Simulation summary

Calculations on Pb$_{4}$SnSe$_{5}$ (space group R-3m) (at 4.5 GPa) with GFN1-xTB (tight binding) yield a cell volume per atom of 24.1 Å3/atom. Calculations on Ti$_{7}$W$_{6}$O$_{30}$ (space group P3) with BLYP yield a cell volume per atom of 13.1 Å3/atom. With MACE-MPA-0 (machine-learned potential), we obtain for Co5Ag3 (space group Pmm2) a cell volume per atom of 13.7 Å3/atom. With r2SCAN, we obtain for La$_{2}$Ni$_{3}$Pd$_{4}$ (space group Fmmm) a cell volume per atom of 17.0 Å3/atom. Calculations on AgCuSnTe$_{3}$ (space group P2$_{1}$/m) (-1.6% uniaxial strain along [100]) with r2SCAN yield a cell volume per atom of 26.3 Å3/atom. Calculations on BeCd5Te6 (space group P3m1) (+1.2% biaxial strain in the (11-20) plane) with r2SCAN yield a cell volume per atom of 33.6 Å3/atom. Calculations on Tl$_{2}$SnF$_{2}$Cl$_{4}$ (space group C2/m) (+1% biaxial strain in the (001) plane) with rev-vdW-DF2 yield a cell volume per atom of 25.1 Å3/atom. With PET-OMAD-S+D3(BJ) (machine-learned potential), we obtain for C2H6Cd (space group P21/c) (at 2 GPa) a cell volume per atom of 8.3 Å3/atom. As measured, C2H6Cd (P21/c) at ambient pressure has a volume of 11.16 Å³/atom (150 K, diffraction). Calculations on ordered Ba$_{0.5}$Ca$_{0.5}$CdBi$_{2}$ (space group Imma) with PET-OMAD-S (machine-learned potential) yield a cell volume per atom of 30.2 Å3/atom. With LDA, we obtain for Sr$_{4}$PbS$_{5}$ (space group I4/mmm) a cell volume per atom of 25.8 Å3/atom. With PBEsol, we obtain for AgCdHgBSe4 (space group I-4) (+2% uniaxial strain along [100]) a cell volume per atom of 23.5 Å3/atom. With r2SCAN, we obtain for Ag$_{2}$O (space group R-3m) (+2.4% biaxial strain in the (0001) plane) a cell volume per atom of 14.6 Å3/atom. Experimentally, unstrained Ag2O (Pn-3m) has a volume of 17.50 Å³/atom (diffraction). Calculations on Zr$_{3}$Nb$_{3}$N$_{4}$O$_{6}$ (space group Amm2) with SevenNet-0 (machine-learned potential) yield a cell volume per atom of 13.9 Å3/atom. With revTPSS, we obtain for BaPbZr$_{2}$O$_{6}$ (space group Amm2) a cell volume per atom of 14.8 Å3/atom. With r2SCAN+D3(BJ), we obtain for AgCu$_{3}$Zn$_{4}$ (space group P4/mmm) (-1.5% uniaxial strain along [001]) a cell volume per atom of 12.9 Å3/atom. Calculations on Mg$_{4}$GaPb (space group Imma) with PBEsol yield a cell volume per atom of 24.4 Å3/atom. With r2SCAN+rVV10, we obtain for CO$_{2}$ (space group Pbcn) a cell volume per atom of 13.8 Å3/atom. Measurements on CO2 (Pa-3) find a volume of 14.82 Å³/atom (150 K, diffraction). Calculations on Mn$_{3}$Co$_{4}$ (space group I4mm) with MEAM (force field) yield a cell volume per atom of 11.4 Å3/atom. With GFN1-xTB (tight binding), we obtain for ordered Sn$_{0.5}$Si$_{0.125}$Ge$_{0.375}$ (space group R3m) a cell volume per atom of 28.2 Å3/atom. With HSE06, we obtain for CdSrSc$_{4}$O$_{8}$ (space group P-31m) a cell volume per atom of 16.4 Å3/atom. Calculations on La2Pd2In (space group P4/mbm) with r2SCAN yield a cell volume per atom of 24.9 Å3/atom. Calculations on GaAl$_{5}$P$_{4}$Sb$_{2}$ (space group Cm) with r2SCAN yield a cell volume per atom of 23.1 Å3/atom. Calculations on Ca2Si3O8 (space group C2/m) with MACE-MPA-0 (machine-learned potential) yield a cell volume per atom of 10.7 Å3/atom. With r2SCAN, we obtain for Ta$_{3}$Ru (space group P4/mmm) a cell volume per atom of 16.9 Å3/atom.